Simulation summary

Cs2NaIrO6 (Fm-3m)
functional: MACE-MPA-0 (machine-learned potential)
atomic volume: 17.4 Å^3/atom

gamma-titanium aluminide (P4/mmm, no. 123), uniaxially strained by +1% along [001]
functional: DFT-PBEsol
atomic volume: 15.8 Å^3/atom

SrAg₅ (F4̄3m, no. 216)
functional: DFT-PBEsol
atomic volume: 20.1 Å^3/atom
measured: SrAg5 (P6/mmm): volume = 21.29 Å³/atom (diffraction)

IBr₃ (P1̄, no. 2), 1 GPa
functional: MACE-MPA-0+D3(BJ) (machine-learned potential)
atomic volume: 34.2 Å^3/atom

tetragonal strontium hafnate (I4/mcm, no. 140)
functional: optB88-vdW
atomic volume: 13.7 Å^3/atom

NbW4V5 (P4/mmm)
functional: DFT-HSE06
atomic volume: 14.5 Å^3/atom

MgHgSi₂As₄ (Aem2, no. 39)
functional: PET-OMAD-S (machine-learned potential)
atomic volume: 23.7 Å^3/atom

CaAg₂Se₄ (I4₁/a, no. 88), 3 GPa
functional: DFT-PBEsol
atomic volume: 22.1 Å^3/atom

Li₂MgBr₄ (Cmmm, no. 65), uniaxially strained by +1.6% along [010]
functional: DFT-PBEsol
atomic volume: 23.1 Å^3/atom

Bi2Te3 (Imm2)
functional: PBEsol+D3
atomic volume: 33.4 Å^3/atom
measured: Bi2Te3 (R-3m): volume = 33.87 Å³/atom (diffraction)

Ta₈GaP₃ (P422, no. 89)
functional: DFT-r2SCAN
atomic volume: 15.8 Å^3/atom

CaRuN₃ (Cmcm, no. 63)
functional: DFT-r2SCAN
atomic volume: 13.7 Å^3/atom

CaAu₅Si₂ (Immm, no. 71), uniaxially strained by -1% along [010]
functional: PET-MAD-S 1.6 (machine-learned potential)
atomic volume: 19.0 Å^3/atom

Hf₃Fe₂Ni (P4/mmm, no. 123)
functional: DFT-r2SCAN
atomic volume: 15.4 Å^3/atom

Mg₂Au₂Ga (Immm, no. 71)
functional: PET-OMat-S (machine-learned potential)
atomic volume: 19.4 Å^3/atom

CBr₃F₃Ge (C2/m, no. 12), 3 GPa
functional: rVV10
atomic volume: 20.1 Å^3/atom